Calculated properties

We ran HSE12s on the (11-20) surface of KBiSSe [R3m] (4.2 Å film) and found that its calculated direct band gap is 2.949 eV.
We ran r2SCAN meta-GGA on the (100) surface plane of strontium magnesium antimonide (Sr2MgSb2) [#36] (7.1 Å film) and found that its calculated direct band gap is 0.569 eV.
We ran vdW-DF-C09 on CsRb4Br5 [I4/mmm] and found that its calculated direct band gap is 4.243 eV.
When the (010) surface plane of silver cadmium indium selenide (AgCdInSe3) [#8] (6.4 Å film) is calculated with HSE06 hybrid DFT, the calculated direct band gap is 1.964 eV.
When lead diselenide(100) [#140] (6.4 Å film) is calculated with HSE06 hybrid DFT, the calculated direct band gap is 0.653 eV.
When the (010) surface of MgCd2Zn2S5 [Cm] (3.9 Å film) is calculated with HISS+SOC, the calculated direct band gap is 4.111 eV.
We ran DFT-LDA on K2Pb2AsSb(11-20) [#156] (4.4 Å film) and found that its calculated direct band gap is 0.756 eV.
When the (10-10) surface of Cs4BeP2 [R-3m] (8.6 Å film) is calculated with HISS+SOC, the calculated direct band gap is 0.712 eV.
When a sheet of SnGeSSe3 [Cm] (2 layers) is calculated with r2SCAN+rVV10, the calculated direct band gap is 0.506 eV.
When the (10-10) surface of Sr3P2 [P-3m1] (17.6 Å film) is calculated with HISS+SOC, the calculated direct band gap is 0.665 eV.
We ran HSE06 hybrid DFT on Cs2PbCl2Br2 [#139] and found that its calculated direct band gap is 3.341 eV.
When the (100) surface of Ca2CdAsSb [Cmc21] (4.4 Å film) is calculated with HSE06 hybrid DFT, the calculated direct band gap is 0.845 eV.
We ran HSE06+D3 on a 2D sheet of ordered Hf0.6Zr0.4Se2 [#12] (2 layers) and found that its calculated direct band gap is 1.190 eV.
When beryllium zinc tin arsenide (BeZnSn2As4) [#121] is calculated with DFT-LDA (remark: doubtful: the gap is so narrow that the bands may be crossed or inverted), the calculated direct band gap is 0.091 eV.
When the (010) surface of Cd2ZnTe3 [Cc] (13.5 Å film) is calculated with HSE06 hybrid DFT, the calculated direct band gap is 2.118 eV.
We ran HSE06+D3(BJ) on a 2D sheet of ZrS2Br2 [#2] (1 layer) and found that its calculated direct band gap is 2.576 eV and its hole eff. mass (directional harmonic avg.) is 5.895 mₑ.
We ran HSE12+SOC on InAl3P2As2 [R3m] and found that its calculated direct band gap is 2.701 eV.
When the (100) surface of CsLiI2 [P4/nmm] (11.0 Å film) is calculated with DFT (PBEsol), the calculated direct band gap is 3.954 eV.
When PdSeI2(010) [#2] (19.0 Å film) is calculated with MGGAC, the calculated direct band gap is 0.662 eV.
We ran HISS+SOC on ordered HgS0.6Se0.4(100) [#5] (14.2 Å film) and found that its calculated direct band gap is 1.686 eV.
As measured, bulk YTaO4 (C2/c) has a band gap of 5.0 eV (transmittance). When yttrium tantalate(110) [#31] (9.7 Å film) is calculated with HSE06 hybrid DFT (remark: doubtful: the cells may differ in a second way, such as a distortion that only some of them made, so their differences needn't come from the stated change), the calculated direct band gap is 4.680 eV.
Experiment gives bulk Ca3N2 (α, anti-bixbyite, Ia-3) a band gap of 1.55 eV. When calcium nitride(100) [#12] (4.9 Å film) is calculated with GW (G0W0@r2SCAN), the calculated direct band gap is 1.447 eV.
When CdSiN2(010) [#33] (16.7 Å film) is calculated with HISS, the calculated direct band gap is 3.705 eV.
We ran HSEsol on a thin (001)-oriented layer of sodium antimony disulfide (about 11 Å thick, with Li for the outermost Na) and found that its calculated direct band gap is 0.895 eV.
We ran HSE06+D3 on a 2D sheet of LaH2I [#166] (1 layer) and found that its calculated direct band gap is 3.470 eV.
We ran HISS on the (010) surface of Pb3SeTe2 [C2/c] (6.7 Å film) and found that its calculated direct band gap is 0.570 eV.
When orthorhombic LaYO3 [Pnma] is calculated with HSE06 hybrid DFT, the calculated direct band gap is 6.351 eV.
We ran GW (G0W0@PBE) on a sheet of WMoS3Te [Pm] (2 layers) and found that its calculated direct band gap is 1.968 eV.
We ran HLE16 on Ba2Ag2S2Se [C2/m] and found that its calculated direct band gap is 2.524 eV.
We ran HISS on InAl2AsSb2(010) [#44] (12.9 Å film) and found that its calculated direct band gap is 2.028 eV.
As measured, bulk Ag2GeS3 (Cmc21) has a smallest direct gap of 2.13 eV (powder, UV-vis diffuse reflectance). When the (010) surface of Ag2GeS3 [P21/c] (9.7 Å film) is calculated with HSE06 hybrid DFT, the calculated direct band gap is 2.635 eV.
We ran r2SCAN+D3(BJ) on a 2D sheet of Sb6S4Te5 [#12] (2 layers) and found that its calculated direct band gap is 0.671 eV.